DFT results

We ran DFT-r2SCAN on BeZn3Te4 [P-4m2] (+1.2% biaxial strain in the (100) plane) and found that its calculated minimum direct band gap is 2.030 eV.
When In<sub>3</sub>GaAlAs<sub>5</sub> [R3m] is calculated with GW (G₀W₀@r2SCAN), the calculated minimum direct band gap is 0.777 eV.
When BaBi2S4 [R-3m] (on the lattice of SrBi2S4) is calculated with DFT-HSE06, the calculated minimum direct band gap is 1.568 eV.
We ran DFT-HSE06 on Rb<sub>2</sub>LiIrI<sub>6</sub> [P-3m1] (at 4 gigapascals) and found that its calculated minimum direct band gap is 2.317 eV.
When ScInAl<sub>2</sub>N<sub>4</sub> [P-4m2] (ε<sub>biax</sub> = -2.4% in the (100) plane) is calculated with DSH, the calculated minimum direct band gap is 3.553 eV.
When NaCd<sub>2</sub>GaO<sub>4</sub> [I-42m] (with the lattice vectors of AgCd<sub>2</sub>GaO<sub>4</sub>) is calculated with DFT-r2SCAN, the calculated minimum direct band gap is 1.448 eV.
When SrYScTe4 [P2/m] is calculated with DFT-r2SCAN, the calculated minimum direct band gap is 0.948 eV.
We ran PBEsol0 on perovskite KTaO<sub>3</sub> (uniaxial [001] strain of +2.4%, laterally clamped) and found that its calculated minimum direct band gap is 4.782 eV. When unstrained KTaO3 (Pm-3m) is measured, the smallest direct gap is 4.35 eV (single crystal, spectroscopic ellipsometry).
We ran r2SCAN0 on LaZnPO [P4/nmm] and found that its calculated minimum direct band gap is 2.373 eV. As measured, it has a band gap of 1.5 eV (approximate).
We ran DFT-PBEsol on RbLiGeF<sub>6</sub> [P312] and found that its calculated minimum direct band gap is 6.292 eV.
We ran DFT (LDA) on PF<sub>3</sub> [Ama2] (at 2 gigapascals) and found that its calculated minimum direct band gap is 5.563 eV.
When Al5Sb3Se3 [Pmm2] is calculated with DFT-PBEsol, the calculated minimum direct band gap is 0.653 eV.